Q: What does LDA give for Zn2SrBa2 in P-3m1?
A: The calculated energy gap is 0.00 eV.

Task: estimate the GGA-PBEsol result for Al2AsPSe6Te2 in P1.
Answer: θD from the mean sound velocity 177.7 K

Q: What does r²SCAN give for Fe5W in P-62m?
A: The single-crystal elastic constant C33 is 606.9 GPa, the single-crystal elastic constant C44 is 160.4 GPa, the ν (Hill average) is 0.282, the polycrystalline longitudinal sound velocity is 6.716 km s⁻¹, the isotropic aggregate VS is 3.699 km s⁻¹ and the θD from the mean sound velocity is 553.2 K.

Task: estimate the GGA-PBEsol result for NiIr in P4/mmm (with the lattice vectors of IrRh).
Answer: net magnetic moment μ 0.00 μ_B/atom

Q: What does MACE-MPA-0 (machine-learned potential) give for VGaNaO4 in I-4?
A: The cell volume per atom is 16.0 Å³ per atom.

Q: What does r²SCAN+D3(BJ) give for Sc6P3TeSe2 in C2/m?
A: The calculated energy gap is 0.00 eV.

Task: estimate the HSE06 result for MoNb2HfO6 in R3 (with the lattice vectors of HfV2MoO6) (remark: doubtful: the cells may be in different spin or electronic states, so their differences needn't come from the stated change).
Answer: calculated energy gap 0.00 eV

Q: What does PET-OMAD-S (machine-learned potential) give for ZnWO4 in P2/c?
A: The cell volume per atom is 10.9 Å³ per atom.
Measurements on ZnWO4 (P2/c) find a volume of 11.03 Å³/atom (diffraction).

Task: estimate the BLYP result for W2N in P6_3/mmc (under biaxial strain of +0.8% in the (0001) plane).
Answer: density of states N(E) averaged over approximately EF ± 0.2 eV 0.733 states/eV per atom, energy relative to the unstrained structure 3.068 meV per atom and mean in-plane stress (negative in compression) 4.723 GPa

Task: estimate the DD-RSH-CAM result for InGaB2N4 in Amm2 (+3.6% uniaxial strain along [010], other dimensions held).
Answer: calculated minimum direct band gap 3.277 eV

Task: estimate the GGA-PBEsol result for Ge2TeS2 in Cc.
Answer: electron effective mass m* 0.84 mₑ

Q: What does HSE06 give for InAg2 in Cmcm (under biaxial strain of -0.75% in the (001) plane)?
A: The calculated energy gap is 0.00 eV.

Q: What does r²SCAN give for AlInZr4 in P-6m2?
A: The cell volume per atom is 21.5 Å³ per atom.

Task: estimate the r²SCAN result for Pt2La2SbAs in C2/m.
Answer: mean As–neighbor distance (3 nearest neighbors) 2.519 Å and mean Sb–neighbor distance (3 nearest neighbors) 2.662 Å

Q: What does AM05 give for Mo2Ta3Nb4 in P-3m1?
A: The calculated energy gap is 0.00 eV.

Task: estimate the HSE06+D3(BJ) result for Cd4BrCl7 in Pm.
Answer: ΔEf -1.29 eV/atom

Task: estimate the GGA-PBEsol result for Cd2Zn2SeTe3 in P3m1 (remark: without LO-TO splitting).
Answer: highest Γ-point phonon frequency 214 cm⁻¹

Task: estimate the mBEEF result for Hf2AlO in P63/mmc.
Answer: density of states N(E) averaged over approximately EF ± 0.2 eV 0.485 states/eV per atom

Q: What does r²SCAN0 give for Ga4As3Bi in P-43m?
A: The calculated minimum direct band gap is 1.184 eV.

Q: What does N12 give for BaSb2O6 in Pbam?
A: The direction-averaged hole mass mh (harmonic mean) is 1.556 mₑ, the Voigt–Reuss–Hill shear modulus is 78.01 GPa, the Young's modulus (Voigt–Reuss–Hill average) is 196.2 GPa, the ν (Hill average) is 0.258 and the polycrystalline longitudinal sound velocity is 6.041 km s⁻¹.

Task: estimate the MACE-MPA-0 (machine-learned potential) result for AuCaO2 in C2/m.
Answer: lowest zone-center optical phonon frequency (negative if imaginary) 70.11 cm⁻¹

Q: What does OFR2 give for TiHfB2 in Amm2?
A: The density of states N(E) averaged over approximately EF ± 0.2 eV is 0.505 states/eV per atom and the mean carrier speed at the Fermi energy is 4.062 10⁵ m/s.

Q: What does OFR2 give for Au4In7Pd in P-43m?
A: The cell volume per atom is 22.4 Å³ per atom.

Q: What does r²SCAN give for FeCaOTe in P2_1/m?
A: The net magnetic moment μ is 0.00 μ_B/atom.